First-principles data

Crystal, Symmetry, Case, Theory, Calculated band gap [eV], measured
KMgBiH6, "P3m1, #156", -, rSCAN, 2.80, -
LuYGa2O6, P4/mmm, -, PW91, 2.87, -
CdZnS2, "Ima2, #46", -3% (100) biaxial strain, HSE06@PBE, 2.42, -
ScBi2AlO6, "P-6m2, #187", -, HSEsol, 2.23, -
Mg3CdO4, "Pm-3m, #221", -2% (001) biaxial strain, DFT-PBEsol, 0.95, -
LaAlNb2O8, C2, -, DFT-PBE, 3.12, -
Mg2AsCl, R3m, -3% biaxial strain in the (0001) plane, DFT-HSE06, 0.53, -
AlGa2N3, "Cmc21, #36", "+3.6% [010] uniaxial strain, lateral dimensions fixed", DFT-PBEsol, 2.34, "AlGa2N3 (alloy, P63mc): band gap 4.09 eV (film, photoluminescence peak)"